First-principles data

MgSc4C2S (P-6m2), (11-20) surface, 6.7 Å film; DFT-PBEsol; average DOS within approximately ±0.2 eV of the Fermi level 0.467 states/eV per atom
MgPd6Ga8 (R-3, No. 148), (0001) slab, 10.3-Å-thick slab; r²SCAN+SOC (remark: doubtful); average DOS within approximately ±0.2 eV of the Fermi level 0.294 states/eV per atom
Ti2CoCu (P4mm), (110) surface, 4.3 Å film; r²SCAN+rVV10; average DOS within approximately ±0.2 eV of the Fermi level 0.924 states/eV per atom; maximum local spin moment 1.312 μ_B
RuCo3Ni3 (R3m, No. 160), (11-20) slab, 6.3-Å-thick slab; DFT (r2SCAN); average DOS within approximately ±0.2 eV of the Fermi level 1.048 states/eV per atom; spin polarization near the Fermi level -58.14 %; maximum local spin moment 2.113 μ_B
VO (vanadium monoxide) (P4/nmm, No. 129), (100) slab, 4.2-Å-thick slab; DFT (LDA); average DOS within approximately ±0.2 eV of the Fermi level 1.063 states/eV per atom
VSnS4 (Imma, No. 74), (110) slab, 9.8-Å-thick slab; DFT (LDA); average DOS within approximately ±0.2 eV of the Fermi level 0.371 states/eV per atom; maximum local spin moment 1.118 μ_B
UBi2 (P4/nmm); rMS-RPBEl (remark: not the ground state); average DOS within approximately ±0.2 eV of the Fermi level 2.271 states/eV per atom; spin polarization near the Fermi level 81.56 %; maximum local spin moment 2.089 μ_B; vs experimental value: ordered moment = 2.1 μB (for U)
U2SbN2 (I4/mmm); hybrid DFT (HSE06); average DOS within approximately ±0.2 eV of the Fermi level 0.424 states/eV per atom; spin polarization near the Fermi level 83.40 %; maximum local spin moment 1.303 μ_B
Ti3Pt5 (P4/mmm, No. 123); optPBE-vdW; average DOS within approximately ±0.2 eV of the Fermi level 0.536 states/eV per atom
Co5Te6, (10-11) film, about 11 Å thick, with Se for the outermost Te; N12; average DOS within approximately ±0.2 eV of the Fermi level 0.846 states/eV per atom
TiRuRhZn, film with its surfaces parallel to the (110) planes, ~9 Å thick, outermost Rh replaced by Ir; HISS+SOC; average DOS within approximately ±0.2 eV of the Fermi level 0.416 states/eV per atom
La2WMoC3 (Cm, No. 8), (010) slab, 3.4-Å-thick slab; HISS; average DOS within approximately ±0.2 eV of the Fermi level 0.425 states/eV per atom
Mn2AlSi (P4/mmm, No. 123), (110) slab, 4.1-Å-thick slab; HISS; average DOS within approximately ±0.2 eV of the Fermi level 0.264 states/eV per atom; spin polarization near the Fermi level -15.12 %; maximum local spin moment 4.023 μ_B
CaPd4In2, film with its surfaces parallel to the (100) planes, film thickness ~8 Å, plane indexed on the ordered lattice, Pb replacing the outermost In atoms; HISS (remark: doubtful); average DOS within approximately ±0.2 eV of the Fermi level 0.413 states/eV per atom
Rh2CoAl, film with its surfaces parallel to the (11-20) planes, ~8 Å thick, outermost Al replaced by Ni; hybrid DFT (HSE06); average DOS within approximately ±0.2 eV of the Fermi level 0.320 states/eV per atom; spin polarization near the Fermi level -15.08 %; maximum local spin moment 2.154 μ_B
ThC (thorium monocarbide), film with its surfaces parallel to the (001) planes, ~8 Å thick, outermost Th replaced by Y; HSE12s+SOC; average DOS within approximately ±0.2 eV of the Fermi level 0.483 states/eV per atom